Simulation summary

formula; space group; system; theory; remark; result; lab value
Ba3Al4Sb2Si4O22; P-3; -; DFT-HSE06; -; computed band gap 5.2 eV; -
Na4P2Se6; P-1; -; r2SCAN+rVV10; -; atomic volume 25 Å^3/atom; -
K3Al3Sb4; Pnna; -; DFT-r2SCAN; -; total magnetic moment per atom 0.0 Bohr magnetons per atom; -
K2MoO3(SO4); Cc; -; DFT-r2SCAN; -; "stabilization energy due to electron self-trapping 1.07 eV; separation between the self-trapped electron level and the bottom of the conduction band 2.33 eV; depth of the self-trapped electron level on Mo 2.33 eV"; -
BaLa2ZnTe5; I4/mcm; neutral Te vacancy; r2SCAN+rVV10; unsure; total magnetic moment difference (cell with one vacancy minus perfect cell) 0.00 Bohr magnetons; -
SrY2Sc2Si2S; P4/mmm; -; DFT-r2SCAN; -; E_form -1.1 eV per atom; -
Rb2CuNbOTe3; P21/c; -; DFT-r2SCAN; -; total magnetic moment per atom 0.0 Bohr magnetons per atom; -
La2Co5Ga2; R-3m; (11-23) surface; DFT-r2SCAN; -; surface energy per unit area 1.3 J m-2; -
Cs2PtI6; Fm-3m; -; DFT-HSE06; -; computed band gap 1.3 eV; optical gap 1.3 eV (powder, UV-vis-NIR with integrating sphere)
CaHf4O9; I-4; -; DFT-r2SCAN; -; "stabilization energy due to electron self-trapping 0.46 eV; separation between the self-trapped electron level and the bottom of the conduction band 1.49 eV; depth of the self-trapped electron level on Hf 1.49 eV"; -
Sr12Ca4BiAs3Te10; Pm; -; r2SCAN+rVV10; -; "density 4.55 g/cm³; energy relative to competing phases 40 meV/atom; cohesive energy (E_coh) 4.06 eV per atom"; -
Cs2PtTe2S; P-1; -; r2SCAN with spin-orbit coupling; -; "VB-edge spin splitting Δv from r2SCAN 0.000 meV; linear-in-k spin-splitting parameter of the valence band edge from r²SCAN 0.00 eV Å; Rashba contribution to the spin texture at the valence band edge (r2SCAN) 0.00 %; conduction-band-edge spin splitting calculated with r²SCAN 0.000 meV; linear spin-splitting coefficient at the conduction band minimum (r2SCAN) 0.00 eV Å"; -
Cr3Os2Ag2; I4/mmm; (001) surface; DFT-r2SCAN; -; E_vac − EF 4.1 eV; -
MgZnGeSeBrCl3; Pm; -; DFT-r2SCAN; -; E_form -1.3 eV per atom; -
WMoGaB2; Pmmn; -; DFT-r2SCAN; -; E_form -0.3 eV per atom; -
K7PbPdTa7O24; R3m; -; r2SCANh; -; atomic volume 13 Å^3/atom; -
Cd14TiSe16; P-42m; -; DFT-HSE06; -; computed band gap 1.8 eV; -
Y3Pt5Se; I4/mmm; -; DFT-r2SCAN; -; atomic volume 20 Å^3/atom; -
LiHf3NiPd2AlSn2; Imm2; -; r2SCANh; -; atomic volume 18 Å^3/atom; -
BaSrTi2O6; C2/c; -; DFT-HSE06; -; E_form -3.2 eV per atom; -
CoNi2Bi2S2; I212121; -; r2SCAN+rVV10; -; E_form -0.3 eV per atom; -
In2Ga3Sb3As2; Imm2; (152) facet; r2SCAN+rVV10; -; surface energy per unit area 0.7 J m-2; -
Cs2Au3Sb3; C2; -; r2SCAN+rVV10, with faces that a learned potential relaxed and DFT didn't; -; 5 nm particle formation energy from slabs optimized with a machine learning potential rather than DFT -0.217 eV per atom; -
AuI; P3221; interstitial H; r2SCAN+rVV10, against HSE06's band edges; relaxed again to a volume 11% smaller than its try's; "donor ionization energy 1.69 eV; acceptor ionization energy ΔEA from the valence band edge 1.17 eV; ionization energy of the deepest defect level, measured from the nearer band edge 1.17 eV; formation energy of H_i⁺ at the VBM relative to H2 gas 0.73 eV"; -
PdZn2; P6_222; -; DFT-r2SCAN; -; E_form -0.4 eV per atom; -
Ag2HgSiS4; Pc; -; DFT-r2SCAN; -; incompressibility 59 GPa; -
AgTaS3; Cmcm; -; DFT-r2SCAN; -; "density 6.86 g/cm³; energy relative to competing phases 11 meV/atom; cohesive energy (E_coh) 4.74 eV per atom"; AgTaS3 (phase not stated): density 6.82 g/cm³ (orthorhombic, layered)
NbPtAl; P-62m; -; DFT-r2SCAN; -; atomic volume 16 Å^3/atom; -
HfCd; P4/mmm; (001) facet; DFT-r2SCAN; -; O adsorption energy (r2SCAN) 0.16 eV; -
K2FeAlO4; Pca2_1; -; r2SCAN+U; -; E_form -2.3 eV per atom; -
HfTi2N; Cmmm; -; DFT-r2SCAN; -; "density 8.08 g/cm³; energy relative to competing phases -28 meV/atom; cohesive energy (E_coh) 6.26 eV per atom; N(EF) 0.39 per eV per atom"; -
MgRhSn2; Cmcm; (041) surface; DFT-r2SCAN; -; E_vac − EF 4.1 eV; -